Within PBEsol, rhombohedral PbLa₂SnO₆ [#146] is found to have a calculated band gap of 2.66 eV.

RhCo2Al3 [P4/mmm] was studied in AM05, where its density of states within about 0.4 eV of the Fermi level equals 0.434 states/eV per atom and its largest spin moment on one atom equals 0.000 μB.

Within PET-MAD-S 1.6 (machine-learned potential), L12 titanium trialuminide [#221] (remark: without LO-TO splitting) is found to have a top optical phonon of 362 cm⁻¹.

Within r²SCAN0, orthorhombic In₃AlAs₂Sb₂ [#25] is found to have a calculated smallest direct gap of 1.454 eV.

Within M06-SX, monoclinic calcium wolframate [#13] is found to have a calculated band gap of 5.50 eV.

In experiments on Pb0.2Sn0.8Se0.2Te0.8 (alloy, Fm-3m), the Debye temperature is 190.5 K (from elastic constants, from measured sound speeds). Within PBEsol, tetragonal PbSn₄SeTe₄ [#139] is found to have an elastic constant C44 of 15.13 GPa, a Poisson's ratio (Hill average) of 0.251, a longitudinal speed of sound in a polycrystal of 3.524 km/s, a transverse speed of sound in a polycrystal of 2.031 km/s and an elastic Debye temperature of 214.8 K.

Within r²SCAN+SOC, tetragonal K₂MnCl₄Br₂ [#139] is found to have a calculated band gap of 0.71 eV.

rhombohedral Li₄SrSb₂ [#166] (under +4.5% shear between [11̄00] and [0001]) was studied in HSE06, where its calculated smallest direct gap equals 2.037 eV, its energy relative to the unstrained cell equals 2.933 meV/atom and its shear stress equals 0.895 GPa.

trigonal Mg₂SnS₃ [#164] was studied in mBJ, where its calculated band gap equals 1.56 eV.

Within r²SCAN, trigonal Ga₆N₅P [#157] is found to have a hole mass (harmonic mean over directions) of 0.440 m_e.

Experimentally, MgZn3O4 (alloy, P63mc) has a band gap of 3.83 eV (film, optical absorption). MgZn3O4 [Cmmm] (-2.4% uniaxial strain along [100]) was studied in PBEsol, where its calculated band gap equals 1.36 eV.

trigonal palladium(IV) oxide [#164] was studied in r²SCAN+rVV10, where its calculated smallest direct gap equals 1.610 eV.